Simulation summary

At the MGGAC level, a Fe_Ru center (site 3 of 6) in Al5Cu2NiRu6 [P4mm] (16.7% Fe substitution) shows a near-EF spin polarization of -26.69 % and a maximum atom-resolved spin moment of 2.430 μB.
According to r²SCAN, Se substituting for O (site 1 of 4) in CaGa4O7 [C2/c] (1 in 14) has a unit-cell parameter a of 13.77 Å, a b-axis lattice constant of 9.344 Å, a cell parameter along the c axis of 5.635 Å, an average distance from the impurity site to the 2 nearest atoms of 2.322 Å and a per-atom volume change ΔV/V0 of 7.403 %.
According to r2SCAN0, a Cr_In center in hexagonal GaInO3 [P63/mmc] (1/6 substitution) (remark: doubtful) has a theoretical widest gap in the density of states around EF of 4.340 eV. As measured, undoped GaInO3 (β-Ga2O3 type, C2/m) has a band gap of 3.3 eV (approximate).
At the HSE06 level, In2Ba3O4S2(101) surface [I4/mmm] (12.7 Å thick layer) shows an EA of 3.71 eV.
At the PET-OMAD-S (machine-learned potential) level, Zn3Pt4Pd4 [Cm] shows an isotropic shear modulus μ (Hill approximation) of 52.61 GPa, an E_Hill of 144.7 GPa, a highest Γ-point phonon frequency of the simulation cell of 210.8 cm^-1, a mixing energy relative to Pd8Zn3 and Pt8Zn3 in the C2/m structure of -9.722 meV per atom, a νH of 0.375 and a polycrystalline P-wave velocity of 4.228 km/s.
According to HSE06, a neutral Sr vacancy (site 2 of 3) in Sr9CaSi6 [C2/m] (32-atom cell) has a density of states within about 0.4 eV of the Fermi energy of 0.456 states/eV per atom.
According to r²SCAN, Ni3W4 [Cm] has a density of states within about 0.2 eV of the Fermi energy of 0.860 states/eV per atom.
At the r²SCAN level, Zn2PdNb(110) surface [P4/mmm] (6.1 Å thick layer) shows a work function Φ of 4.48 eV.
At the r2SCAN+SOC level, MoZrGe(010) surface [Pnma] (7.1 Å thick layer) shows a density of states within about 0.2 eV of the Fermi energy of 0.557 states/eV per atom.
According to r²SCAN, a neutral Va_Sb center in Zr5Sb3Se [P63/mcm] (36-atom host supercell) has an average displacement of first-nearest-neighbor atoms away from the defect site of -0.035 Å and a max. displacement of host atoms of 0.163 Å.
At the PET-OMat-S (machine-learned potential) level, Hg2Cd2SeTe3 [Pm] shows a bulk elastic modulus of 36 GPa.
According to LDA, a Zn_Al center in Al2Co [P4/mmm] (1/16 substitution) (remark: doubtful: it includes the strain energy of another functional's geometry) has an energy of substitution of 0.39 eV.
According to r²SCAN, a neutral Se_Te center in HgCd3Se3Te [P3m1] (32-atom cell, chemical potentials of the pure elements) has a defect formation energy of -0.29 eV.
According to DD-r2SCANH+SOC, 2H-tungsten telluride [P63/mmc] has a theoretical VBM–CBM gap of 0.99 eV. Measurements on WTe2 (1T' monolayer, Pmn21) find a band gap of 0.06 eV (monolayer, film, ARPES).
At the r²SCAN level, a neutral Va_Nb center in Cu2NbZr3 [P4/mmm] (24-atom host supercell) (remark: doubtful: the result may have an error that comes from the set-up or the analysis) shows an average displacement of first-nearest-neighbor atoms away from the defect site of -0.025 Å.
According to r2SCAN+rVV10, a neutral Va_C center (site 3 of 3) in Zr8C3N5 [Cm] (48-atom host supercell) has a density of states within about 0.4 eV of the Fermi energy of 0.260 states/eV per atom.
At the PBEsol+DMFT level, PbRu2O6 [P-31m] shows a largest long-lived d-shell local moment in the paramagnetic state of 0.773 μB, a maximum equal-time d-shell moment of 1.830 μB and a quasiparticle mass enhancement factor m*/mb of 1.843.
According to LDA, Se substituting for S in BaMgS2O8 [R-3] (1 in 8) (remark: doubtful: it includes the strain energy of another functional's geometry) has an energy of substitution of 3.89 eV.
At the GGA-PBEsol level, CuNiV2(110) surface [P4/mmm] (7.0 Å thick layer) shows a density of states within about 0.2 eV of the Fermi energy of 1.238 states/eV per atom.
At the optPBE-vdW level, Si substituting for Ga (site 1 of 5) in SrZn3Ga9 [C2/m] (5.56% Si) shows a density of states within about 0.4 eV of the Fermi energy of 0.342 states/eV per atom.
At the HSE06 level, a two-dimensional (2D) nanosheet of Ge2Si10H3 (Br-terminated in place of the outermost H) shows an ionization energy of 5.71 eV.
At the r²SCAN level, an In_Al center (next to 1 N) in Al6C3N2 [R-3m] (4.17% In substitution) shows a unit-cell parameter a of 3.269 Å, a cell parameter along the c axis of 40.59 Å, a mean separation between the doped site and its nearest neighbour (NN) of 2.019 Å and a per-atom volume change ΔV/V0 of 1.655 %.
At the MS0 level, SrBaTe2(110) surface [P4/mmm] (6.8 Å thick layer) shows an ionization energy of 4.57 eV.
According to r2SCAN-L, AlPtW3Mo2Ti [P1] has a density of states within about 0.4 eV of the Fermi energy of 0.912 states/eV per atom and a mixing energy relative to TiMo5PtAl and TiW5PtAl in the Pmm2 structure of 3.092 meV per atom.